TcZr3Ba24O31F (P4mm) | r2SCAN (remark: the magnetic order is undecided) | highest magnetic moment on any atom: 2.20 Bohr magnetons | μ0M: 0.04 T | ferromagnetic stabilization energy relative to the lowest competing magnetic order: 0.0 meV per magnetic atom
NiLaO3 (R-3c) | r2SCAN | highest magnetic moment on any atom: 0.98 Bohr magnetons | μ0M: 0.21 T | absolute value of the spin polarization at EF: 100 % | ferromagnetic stabilization energy relative to the lowest competing magnetic order: 12 meV per magnetic atom
VTa2Ba2KO9 (P-3m1) | r2SCAN (remark: the magnetic order is undecided) | highest magnetic moment on any atom: 1.46 Bohr magnetons | μ0M: 0.00 T
Tl2ReO6 (P42/mnm) | r2SCAN | highest magnetic moment on any atom: 0.26 Bohr magnetons | μ0M: 0.00 T | absolute value of the spin polarization at EF: 0.00 % | ferromagnetic stabilization energy relative to the lowest competing magnetic order: -29 meV per magnetic atom
Os2Sn3Ti3O16 (Pmm2) | r²SCAN+rVV10 | highest magnetic moment on any atom: 0.77 Bohr magnetons | μ0M: 0.00 T
TlNi2GeO7As (P31c) | r²SCAN+U+rVV10 | highest magnetic moment on any atom: 1.71 Bohr magnetons | μ0M: 0.00 T | ferromagnetic stabilization energy relative to the lowest competing magnetic order: -6 meV per magnetic atom
Hf5RhGa2 (I4/mcm) | r2SCAN (remark: the magnetic order is undecided) | highest magnetic moment on any atom: 0.09 Bohr magnetons | μ0M: 0.06 T | absolute value of the spin polarization at EF: 17 % | ferromagnetic stabilization energy relative to the lowest competing magnetic order: 3 meV per magnetic atom
SrReO4 (I41/a) | r2SCAN | highest magnetic moment on any atom: 0.32 Bohr magnetons | μ0M: 0.00 T | ferromagnetic stabilization energy relative to the lowest competing magnetic order: -3 meV per magnetic atom
FeRhB (Cmcm) | r2SCAN | highest magnetic moment on any atom: 2.38 Bohr magnetons | μ0M: 1.12 T | absolute value of the spin polarization at EF: 41 % | ferromagnetic stabilization energy relative to the lowest competing magnetic order: 23.9 meV per magnetic atom
Hf3Sc2Sb3 (Cmcm) | r2SCAN (remark: the magnetic order is undecided) | highest magnetic moment on any atom: 0.33 Bohr magnetons | μ0M: 0.00 T | absolute value of the spin polarization at EF: 0.00 % | ferromagnetic stabilization energy relative to the lowest competing magnetic order: -1.2 meV per magnetic atom
ZnFe5O9 (P21/c) | r²SCAN+U | highest magnetic moment on any atom: 3.89 Bohr magnetons | μ0M: 0.00 T | ferromagnetic stabilization energy relative to the lowest competing magnetic order: -205 meV per magnetic atom
pyrochlore Ru2In2O7 | r2SCAN (remark: the magnetic order is undecided) | highest magnetic moment on any atom: 1.17 Bohr magnetons | μ0M: 0.00 T
tetragonal MnLiO2 | r²SCANh | highest magnetic moment on any atom: 3.26 Bohr magnetons | μ0M: 0.00 T | ferromagnetic stabilization energy relative to the lowest competing magnetic order: -65 meV per magnetic atom [measured: MnLiO2 (Pmmn): ordered moment = 3.69 μB (for Mn, at 11 K, by neutron diffraction, on a powder)]
Co4Ni15Zn (P4/mmm) | r2SCAN | highest magnetic moment on any atom: 2.08 Bohr magnetons | μ0M: 0.98 T | absolute value of the spin polarization at EF: 67 % | ferromagnetic stabilization energy relative to the lowest competing magnetic order: 9 meV per magnetic atom
Cr3Sb5O16 (C2/c) | r²SCAN+U | highest magnetic moment on any atom: 2.44 Bohr magnetons | μ0M: 0.00 T | ferromagnetic stabilization energy relative to the lowest competing magnetic order: -8 meV per magnetic atom
FeBiO4 (Pnc2) | r²SCAN+U | highest magnetic moment on any atom: 3.97 Bohr magnetons | μ0M: 0.00 T | ferromagnetic stabilization energy relative to the lowest competing magnetic order: -76 meV per magnetic atom
BaLa2Fe2O7 (P42/mnm) | r²SCAN+U | highest magnetic moment on any atom: 3.88 Bohr magnetons | μ0M: 0.00 T | ferromagnetic stabilization energy relative to the lowest competing magnetic order: -264 meV per magnetic atom
Mo2ZnO4 (Pbcm) | r²SCAN+U | highest magnetic moment on any atom: 1.73 Bohr magnetons | ferromagnetic stabilization energy relative to the lowest competing magnetic order: -132 meV per magnetic atom
Pt6Co5Si (P-3m1) | r2SCAN (remark: the magnetic order is undecided) | highest magnetic moment on any atom: 2.26 Bohr magnetons | μ0M: 0.83 T | absolute value of the spin polarization at EF: 62 % | ferromagnetic stabilization energy relative to the lowest competing magnetic order: 1 meV per magnetic atom
AlMn2BiPbO8 (Cm) | r²SCAN+rVV10 | highest magnetic moment on any atom: 2.45 Bohr magnetons | μ0M: 0.00 T | ferromagnetic stabilization energy relative to the lowest competing magnetic order: -5 meV per magnetic atom
NaSr7Cu4As7O32S (Pm) | r²SCAN+U | highest magnetic moment on any atom: 0.71 Bohr magnetons | μ0M: 0.00 T | ferromagnetic stabilization energy relative to the lowest competing magnetic order: -10.1 meV per magnetic atom
Fe10Pd17Al3 (C2) | r2SCAN | highest magnetic moment on any atom: 3.34 Bohr magnetons | μ0M: 0.98 T | absolute value of the spin polarization at EF: 50 % | ferromagnetic stabilization energy relative to the lowest competing magnetic order: 33 meV per magnetic atom
Y2Os2O7 (Fd-3m) | r2SCAN (remark: the magnetic order is undecided) | highest magnetic moment on any atom: 0.98 Bohr magnetons | μ0M: 0.00 T
Fe2GaAlB2 (Pmm2) | r2SCAN (remark: the magnetic order is undecided) | highest magnetic moment on any atom: 1.46 Bohr magnetons | μ0M: 0.48 T | absolute value of the spin polarization at EF: 7 %